Simulation summary

GaIn₅P₅As [P3m1, no. 156] | DFT-PBEsol | E_form: -0.21 eV per atom
hafnium silicate [Cmmm, no. 65] | MACE-MPA-0 (machine-learned potential) | E_form: -3.10 eV per atom [measured: HfSiO4 (I41/amd): formation enthalpy -2050 kJ/mol (powder, 298 K, drop solution calorimetry)]
Pb₃Hg₂S₄Se [I4̄m2, no. 119] | LAK (remark: doubtful: it includes the strain energy of another functional's geometry) | E_form: -0.34 eV per atom
Nb₃TeCl₇ [P3m1, no. 156] | r²SCAN+D3(BJ) | E_form: -1.49 eV per atom
MoVNb₂Ta₈ [I4/mmm, no. 139] | SevenNet-0 (machine-learned potential) | E_form: -0.07 eV per atom
MoSnSSe₃ [Pm, no. 6] | rev-vdW-DF2 | E_form: -0.37 eV per atom
YCd₂SrTe₄ [Imma, no. 74], Imma ordering, 62% unlike pairs | DFT-HSE06 (remark: doubtful: it includes the strain energy of another functional's geometry) | E_form: -1.04 eV per atom
ordered Ge₀.₅Sn₀.₅S₀.₅Te₀.₅ [P2₁/m, no. 11] | PET-OMAD-S (machine-learned potential) | E_form: -0.26 eV per atom
B₃N₂Sb [Fmm2, no. 42] | rev-vdW-DF2 | E_form: -0.09 eV per atom
NiRuTi₂P₂ [I4̄2d, no. 122] | DFT-r2SCAN | E_form: -0.93 eV per atom
Al₆Rh₂IrCo₂Ru [Pmm2, no. 25] | TM (remark: doubtful: it includes the strain energy of another functional's geometry) | E_form: -0.84 eV per atom
Yb₃AgK₂S₆ [C2/m, no. 12] | DFT-PBEsol | E_form: -1.43 eV per atom
CdSnBi2 [Pmmn] | MACE-MPA-0 (machine-learned potential) | E_form: 0.05 eV per atom
In6AlAs2P5 [Cm] | DFT (LDA) (remark: doubtful: it includes the strain energy of another functional's geometry) | E_form: -0.25 eV per atom
ordered Mg₀.₄Cd₀.₄Zn₀.₂Se [Imm2, no. 44] | DFT-PBEsol | E_form: -0.83 eV per atom
ordered CsBaP₀.₅As₀.₅ [P4mm, no. 99] | DFT-r2SCAN | E_form: -0.91 eV per atom